Simulation summary

When Fr2LuAgBr6 in Fm-3m (+1.5% uniaxial strain along [110], other dimensions held) is calculated with DFT (PBEsol), the strain energy per atom is 0.899 meV/atom and the σ_uniaxial (tensile > 0) is 0.555 GPa.

We ran HISS on tetragonal Heusler Rh2CoSb and found that its magnetic moment is 0.66 μB/atom. As measured, Rh2CoSb (I4/mmm) has a saturation moment per atom of 0.65 μB (tetragonal D0_22 Heusler, single crystal, 2 K, magnetometry).

We ran HSE06 hybrid DFT on ZrAu2Zn in #225 and found that its cell volume per atom is 17.9 Å³ per atom.

When Y4Sc2WO12 in #1 is calculated with r2SCAN meta-GGA, the cell volume per atom is 12.8 Å³ per atom.

We ran DFT (PBEsol) on Ti3TaGa2N2 in #156 (remark: without LO-TO splitting) and found that its highest phonon wavenumber at q = 0 (without LO–TO splitting) is 610 cm^-1.

When MgLaCu2 in #225 is calculated with HSE06 hybrid DFT, the electronic density of states near the Fermi level (within about 0.2 eV) is 0.769 states/eV per atom and the Fermi-surface average of vF is 4.685 10⁵ m/s.

When Mg3Cu2Se5 in #166 is calculated with HSE06 hybrid DFT, the formation enthalpy is -0.73 eV atom⁻¹.

When TiTaGaC in #164 ((0001) biaxial strain, ε = +1.5%) is calculated with HSE06 hybrid DFT, the cell volume per atom is 14.1 Å³ per atom.